First-principles data

PBEsol run on LaO₆Pb₂Ta [R-3, #148] finished: electron band mass = 0.46 m_e
HSE06 run on CaCoGeSi2 [I4mm] finished: softest optical mode frequency at q = 0 (negative if unstable) = 103.2 1/cm
r2SCAN run on Ag₂CdCl₆Sr [R3, #146] finished: softest optical mode frequency at q = 0 (negative if unstable) = 43.34 1/cm
evGW0@r2SCAN run on ordered ZnS₀.₇₅Te₀.₁₂₅Se₀.₁₂₅ [Pm, #6] finished: calculated minimum direct band gap = 3.298 eV
PBEsol run on CdMg₂O₃ [C2/c, #15] (remark: without LO-TO splitting) finished: ω_max(Γ) = 545 1/cm
PET-OMAD-S+D3(BJ) (machine-learned potential) run on rutile tin(IV) oxide finished: softest optical mode frequency at q = 0 (negative if unstable) = 35.19 1/cm
mBEEF run on Hg7S5SeTe [R3m] (remark: doubtful) finished: average DOS within approximately ±0.4 eV of the Fermi level = 0.343 states/eV per atom
MACE-MPA-0 (machine-learned potential) run on beta-dialuminium titanium pentaoxide finished: volume per atom = 10 Å3/atom
HSE06 run on CdF₆He₂Sn [Fm-3m, #225] finished: formation energy = -2.0 eV per atom
r2SCAN+SOC run on RhPtAl2 [Fm-3m] finished: volume per atom = 14 Å3/atom
OFR2 run on HfRh2Zn [Immm] finished: calculated band gap = 0.0 eV
rVV10 run on Sn7Ge3PbSi [P3m1] finished: average DOS within approximately ±0.4 eV of the Fermi level = 0.119 states/eV per atom
LDA run on AuCaPSr [F-43m, #216] finished: volume per atom = 23 Å3/atom
HSE06 run on dihafnium nitride [P-3m1, #164] finished: softest optical mode frequency at q = 0 (negative if unstable) = 117.4 1/cm
r2SCAN run on CuGaW2O6 [R3], +0.8% biaxial strain in the (0001) plane finished: softest optical mode frequency at q = 0 (negative if unstable) = -248.6 1/cm
r2SCAN run on CrNi₅ [Cmmm, #65], using the WNi₅ cell parameters finished: average nearest-neighbor distance = 2.487 Å, mean distance d_avg of the 12 nearest atoms from the Cr site = 2.522 Å
PBEsol run on cubic barium zirconium oxide [Pm-3m, #221] finished: frequency of the highest optical mode at Γ in the computed cell = 800.4 1/cm
HSE06 run on Mg₅PdSn [P4/mmm, #123] (remark: doubtful: it includes the strain energy of another functional's geometry) finished: formation energy = -0.4 eV per atom
r2SCAN run on BiNbO₆Sr₂ [C2/m, #12] finished: formation energy = -2.7 eV per atom
Stillinger-Weber (force field) run on ordered Cd₀.₅Zn₀.₅Se₀.₅Te₀.₅ [I2₁2₁2₁, #24], under 8 GPa pressure finished: softest optical mode frequency at q = 0 (negative if unstable) = 94.90 1/cm
PBEsol run on Ac₂AsBrH₂ [P-3m1, #164] (remark: doubtful) finished: ⟨ε∞⟩ = 8.210, orientationally averaged refractive index in the long-wavelength limit = 2.865
r2SCAN run on Hf2GeN [P63/mmc], on the lattice of Ti2GeN finished: average nearest-neighbor distance = 2.267 Å, mean distance d_avg of the 3 nearest atoms from the Hf site = 2.144 Å
r2SCAN+rVV10 run on Ta2NbNi [P4/mmm] finished: calculated band gap = 0.0 eV
DD-r2SCANH run on AlGa₂N₃ [P3m1, #156], +3% uniaxial strain parallel to [0001] finished: calculated minimum direct band gap = 3.833 eV [observed: AlGa2N3 (alloy, P63mc): band gap 4.09 eV (film, photoluminescence peak)]